First-principles data

tetragonal PdNi<sub>2</sub>Al (space group No. 123), -1% strain applied along the [001] axis by r2SCAN meta-GGA → net magnetization 0.2 μB/atom
BaRuFeO6 (space group P312) by r2SCAN meta-GGA (remark: doubtful) → E<sub>f</sub> -1.7 eV/atom
hexagonal TaNiGe (space group No. 187) by HSE06 hybrid DFT → density of states within about 0.2 eV of the Fermi energy 0.322 states/eV per atom, mean magnitude of the group velocity on the Fermi surface 3.967 10⁵ m/s
Pb4SnS3TeSe (space group Imm2) by r2SCAN meta-GGA → E<sub>f</sub> -0.6 eV/atom
tetragonal SrNb<sub>2</sub>Si<sub>2</sub>C (space group No. 123) by rVV10 → density of states within about 0.2 eV of the Fermi energy 0.508 states/eV per atom
fct FePt by HSE06 hybrid DFT → density of states within about 0.2 eV of the Fermi energy 0.414 states/eV per atom, spin polarization near the Fermi level -48.10 %, maximum atom-resolved spin moment 3.494 Bohr magnetons; vs experiment: ordered moment 2.8 μB (for Fe, by neutron diffraction, on a bulk sample)
AgAuAl2O4 (space group P-6m2), +1% uniaxial strain along [0001] by PBEsol+D3 → elastic strain energy 1.627 meV atom⁻¹, uniaxial tensile stress (negative in compression) 4.736 GPa
tetragonal Hf<sub>2</sub>ZrCuN (space group No. 123) by HISS → density of states within about 0.2 eV of the Fermi energy 0.307 states/eV per atom
monoclinic Hf<sub>4</sub>TaNbC<sub>6</sub> (space group No. 12) by r2SCAN meta-GGA (remark: without LO-TO splitting) → maximum zone-center phonon frequency (no LO-TO splitting) 708 cm-1
Pb2Sn2SeSTe2 (space group Pm) by r2SCAN+rVV10 → theoretical energy band gap 0.3 eV
Pb3Si5 (space group I-42m) by SevenNet-0 (machine-learned potential) → elastic constant C<sub>44</sub> 8.46 GPa, ν<sub>VRH</sub> 0.419, polycrystalline longitudinal sound velocity 3.145 km s⁻¹, polycrystalline shear wave velocity 1.175 km s⁻¹, Debye temperature from elastic wave velocities 129.9 K
FeAsTe (space group P21/c), -3% uniaxial strain along [010] by HSE06 hybrid DFT → min. optical phonon freq. at Γ (imag. as negative) 109.2 cm-1
trigonal GaGeP (space group No. 156), sheared by +4.5% between the [0001] and [11-20] axes by BLYP (remark: doubtful: the gap is so narrow that the bands may be crossed or inverted) → theoretical direct band gap 0.051 eV
TiTa2Nb5 (space group I4/mmm), on the lattice of TiTa2W5 by r2SCAN meta-GGA → basal-plane resistivity due to electron-phonon scattering at room temperature 21.55 μΩ cm, c-axis electron-phonon resistivity at room temperature 22.19 μΩ cm, electron-phonon coupling strength λ 1.225, mean free path of electrons at room temperature 2.434 nm
WMo5 (space group C2/m) by HSE06 hybrid DFT → min. optical phonon freq. at Γ (imag. as negative) 126.3 cm-1
rhombohedral In<sub>2</sub>Ga<sub>2</sub>AlSb<sub>5</sub> (space group No. 160) by DFT (PBEsol) (remark: without LO-TO splitting) → maximum zone-center phonon frequency (no LO-TO splitting) 311 cm-1